DFT results

At the r2SCAN with the gap of VASP's G0W0 from r2SCAN, with independent particles level, La₂ZnFeO₆ (R3̄) (gap: G0W0, wavelength: 248, period: 100, width: 30, height: 150) shows a film's refractive index n at 248 nm of 2.00 and a film's extinction coefficient k at 248 nm of 1.00. At the DFT (r2SCAN) level, ZnAlON (Pmc2₁) shows an electronic permittivity by r2SCAN of 4.16. At the DFT (r2SCAN) level, the InB₃O₆ (111) surface (C2) shows a surface energy of 0.6 J/m². According to r2SCAN, harmonic, Ca₂TiSnSi₂O₁₀ (P1̄) (element: Ca) has a root-mean-square displacement of Ca along one axis at 298 K by r2SCAN of 0.117 Å. According to DFT (r2SCAN), B1 InN has a volume of 13 Å³ per atom. In the lab, InN (P63mc) shows a volume of 15.39 Å³/atom (diffraction). According to r2SCAN+U, Ba₂CrO₄ (P2₁/c) has an energy given off in reacting with ice of 0.59 eV per molecule. At the DD-r2SCANH with spin-orbit coupling level, Mg₂Ga₂S₅ (P3̄m1) shows a calculated band gap of 3.0 eV. According to DFT (r2SCAN), RuSi2 (Cmce) has a lattice thermal conductivity in its best direction at 300 K by the Boltzmann equation in r2SCAN of 21.37 W/(m K).